Simulation summary

- Rb3AuPb4H2 (Cm): r2SCAN+rVV10 density ρ 6.50 g/cm³, decomposition energy (negative if stable) 21 meV atom⁻¹, cohesion energy 2.57 eV/atom
- AgBa₂PS (No. 194), gap: HSE06, wavelength: 589, thickness: 500: r2SCAN with independent particles and HSE06's gap, where absorption reaches 1 per μm (remark: by direct transitions alone, 0.35 eV above the indirect gap) E(α = 1 μm⁻¹) 1.52 eV
- MgNaSb (No. 129): r2SCAN minimum direct band gap in r2SCAN (starting point of the model) 1.65 eV
- BiBr (No. 12): r2SCAN+rVV10 largest principal effective mass of holes 1.01 m0, separation ΔE between the top valence band and the next lower band at the hole band edge 0.25 eV, minimum energy separation to the next conduction band for states near the CBM 0.24 eV, smallest separation ΔE_min to the next band for near-edge hole states 0.16 eV, mean effective mass m* of the heavier charge carrier 0.59 m0
- AgCuS (No. 63): HSE06 calculated smallest valence-to-conduction band separation at the same k-point 1.21 eV, density ρ 5.86 g/cm³, decomposition energy (negative if stable) -7 meV atom⁻¹; vs experiment: density = 6.33 g/cm³ (stromeyerite, calculated from X-ray cell); AgCuS (room-temperature orthorhombic (beta), Cmc21): band gap = 0.9 eV (optical diffuse reflectance)
- AgCl₆Cs₂Rh (No. 225): r2SCAN+rVV10 calculated smallest valence-to-conduction band separation at the same k-point 1.00 eV
- BaTi(PO4)2 (C2/m): r2SCAN density ρ 3.74 g/cm³, decomposition energy (negative if stable) -33 meV atom⁻¹, cohesion energy 5.99 eV/atom
- Ni5GaAs (P4/mmm): anisotropic Eliashberg theory in PBEsol superconducting critical temperature Tc (anisotropic Migdal–Eliashberg) 0.0 K
- BaKSb (No. 216), temperature: 300: Boltzmann equation in r2SCAN r²SCAN-calculated mean κph at room temperature 2.84 W/(m K), lattice contribution to the thermal conductivity along the least conducting axis at room temperature, calculated by solving the BTE with the r²SCAN functional 2.84 W/(m K), r2SCAN Boltzmann-transport lattice thermal conductivity anisotropy (highest/lowest direction) at room temperature 1.00, mean relative spectral width of the phonon modes at room temperature from Boltzmann transport theory at the r²SCAN level 1.8 %, off-diagonal share of the lattice thermal conductivity at room temperature from r2SCAN Boltzmann transport 1 %
- LuO₄ScSr (No. 36): r2SCAN electron DOS mass 0.82 m0, electron effective mass in the lightest direction 0.49 m0, electron effective mass in the heaviest direction 1.49 m0, CB to CB+1 separation ΔE at the CBM k-point 0.49 eV, DOS effective mass md* for holes 4.83 m0, hole effective mass in the lightest direction 1.16 m0
- KInBr2 (P4/mmm): r2SCAN+rVV10 net magnetization 0.00 μB/atom
- SSe₂Y (No. 63): vdW-DF3-opt2 net magnetization 0.00 μB/atom
- H₃Nb (No. 223): r2SCAN average volume per atom 6.3 Å^3/atom
- Sr2Pd2SiP (P-6m2), wavelength: 633, thickness: 10: r2SCAN b* 6, chroma √(a*² + b*²) 6, solar absorptance of a flat surface 41 %, VLT of a 10 nm film 55 %, hyperbolic bandwidth 1.56 eV
- Li₄P₂Zn (No. 160), temperature: 300, carriers: holes, doping: 19: r2SCAN's bands with HSE06's correction to the gap (without spin-orbit coupling) calculated energy gap Eg of the underlying band structure 1.95 eV
- HLaSn (No. 63): r2SCAN density ρ 6.73 g/cm³, decomposition energy (negative if stable) -47 meV atom⁻¹, cohesion energy 4.01 eV/atom, N(EF) 0.23 per eV per atom
- CaPtSn (No. 62), element: Sn: PBEsol, harmonic single-axis r.m.s. vibration amplitude of tin at 298 K calculated with the PBEsol functional 0.088 Å
- SbOF (Pca21): r2SCAN+D4 net magnetization 0.00 μB/atom
- Ge₂La₂Ni (No. 12): r2SCAN net magnetization 0.00 μB/atom
- AlGeSe (No. 10): HSE06+D3 calculated band gap Eg 1.27 eV
- skutterudite Os₄Sb₁₂Sr: r2SCAN net magnetization 0.00 μB/atom
- Te₃Tl₂ (No. 15): r2SCAN calculated smallest valence-to-conduction band separation at the same k-point 0.96 eV; vs experiment: band gap = 0.7 eV (single crystal, conductivity and Hall effect)
- BeRuTh (No. 187): PBEsol smallest principal value of the phonon-limited resistivity tensor at room temperature 111.57 μΩ·cm, ρ_max/ρ_min over crystal directions 1.28, line resistivity at 8 nm linewidth and 300 K (square cross-section) 153.4 μΩ·cm
- Ba₂Ge₂O₈Ti (No. 100): r2SCAN E_f -2.70 eV/atom